SmBi2O4Br [P4/mmm] by HSEsol → density 8.62 g/cm³
Bi₂OSr₃ [Pbam] by r²SCAN+rVV10, with faces that a learned potential relaxed and DFT didn't → formation energy of a 5 nm particle, from slabs that a learned potential relaxed and DFT didn't -1.483 eV per atom
CuSbTe [C2/m] by rev-vdW-DF2 → volume 28 Å³/atom
AlBa₂Te₅Y [Cmc2₁] by DFT-HSE06 → calculated least direct gap 1.75 eV
Hf₃O₈Zr [P1] by evGW0 from r²SCAN → least direct gap by evGW0 6.73 eV
Fe₇Ni₂ [P3̄m1] by r²SCAN, harmonic → lowest optical phonon at Γ (negative if imaginary) by r2SCAN 140 cm⁻¹, highest phonon at Γ without the LO shift by r2SCAN 290 cm⁻¹, lowest phonon among the waves that double the cell (negative if imaginary) by r2SCAN 70 cm⁻¹, most imaginary phonon (negative, or 0 if there is none) by r2SCAN 0 cm⁻¹, top of the phonon spectrum by r2SCAN 311 cm⁻¹, mean phonon frequency by r2SCAN 217 cm⁻¹
Mg₈Zr [I4/mmm], (110) slab by RPBE (remark: on (110), nearest to Mg) → barrier to splitting gaseous H2 in RPBE 0.827 eV, transition-state energy for splitting H2 in RPBE 0.83 eV
MgMoO₆Te [P2₁2₁2] by r²SCAN+rVV10 → density 4.91 g/cm³, energy above competing phases 11 meV/atom, cohesive energy 5.10 eV/atom
Ba₁₂MnO₂₈Ru₃ [P1] by DFT-r2SCAN → energy of formation -2.0 eV/atom
Mg₅Pt₁₀Si₁₆ [F4̄3m] by DFT-r2SCAN → net moment 0.0 μB/atom
B₂Pd₅ [C2/c], (100) slab by DFT-r2SCAN (remark: on (100), with the saddle 0.71 eV below the gas) → barrier to splitting gaseous H2S in r2SCAN 0.00 eV
Sc11Ga20RuO48 [P1] by DFT-r2SCAN → density 5.36 g/cm³, cohesive energy 5.64 eV/atom
Be₂Zr [P6/mmm] by DFT-r2SCAN → energy of formation -0.2 eV/atom
AgDyO₂ [R3̄m], (011̄2) slab by DFT-r2SCAN (remark: 4f levels left out) → ionization energy 5.2 eV
wurtz-stannite Cu₂MgS₄Si by the study of doping limits (r²SCAN, against HSE06's band edges) → n-type doping limit below the conduction-band bottom 1.94 eV, p-type doping limit above the valence-band top 0.21 eV
BCo [Pnma] by r²SCAN+rVV10 → volume 8 Å³/atom; vs observed: volume 7.86 Å³/atom (diffraction)
Ba6ZrO8 [Fm-3m] by G0W0@r²SCAN, before the exciton → calculated band gap by G0W0, before the exciton 4.42 eV
AgPd8Se15 [R3] by r²SCAN+rVV10 → shear modulus 21 GPa, Young's modulus 59 GPa
W5Mo3 [P4/mmm] by r²SCAN+rVV10 → density 15.97 g/cm³, energy above competing phases 4 meV/atom, cohesive energy 7.50 eV/atom, states at Fermi level 0.44 per eV per atom
SeTi₂ [Pnnm] by DFT-PBEsol → volume 16 Å³/atom; vs observed: volume 16.46 Å³/atom (diffraction)
Bi3InO6 [R-3] by DFT-HSE06 → calculated band gap 3.4 eV
CdHg₄SeTe₄ [I4̄] by r²SCAN+rVV10 → density 7.46 g/cm³, energy above competing phases 34 meV/atom, cohesive energy 1.94 eV/atom
Hf₂IrMn₃ [R3̄m], (022̄1) slab by DFT-r2SCAN → surface energy 2.2 J/m2
O₃₂PbTi₇Zn₁₆ [C2] by r²SCANh → calculated band gap 3.7 eV
NbP₂ [C2/m], point defect Heᵢ by DFT-r2SCAN (remark: in a cell of 18 atoms) → binding energy of one added He atom -2.66 eV, volume that one added He atom takes up 6.1 Å³
half-Heusler RhSnTa, (110) slab by DFT-r2SCAN → surface energy 2.2 J/m2
AsBa₄BiO [I4mm], (110) slab by the study of adsorption in HSE06 (starting from r²SCAN+rVV10's structures) → adsorption energy of CO by HSE06 -1.15 eV
MgPt₂Si₂ [C2/m] by DFT-r2SCAN → density 9.49 g/cm³, energy above competing phases 43 meV/atom, cohesive energy 5.21 eV/atom, states at Fermi level 0.26 per eV per atom
Ag₂IrO₄ [C2/m] by DFT-r2SCAN → shear modulus 39 GPa, Young's modulus 105 GPa
Cd₃MgS₄ [P4̄3m] by G0W0@r²SCAN (with r²SCAN's spin-orbit coupling added) → calculated least direct gap by G0W0 with spin-orbit coupling 3.10 eV, calculated excess of the least direct gap over the band gap by G0W0 with spin-orbit coupling 0.00 eV
Mg₂P₂Zn [P3m1] by DFT-r2SCAN → volume 18 Å³/atom
B₄W [P6₃/mmc] by DFT-r2SCAN → net moment 0.0 μB/atom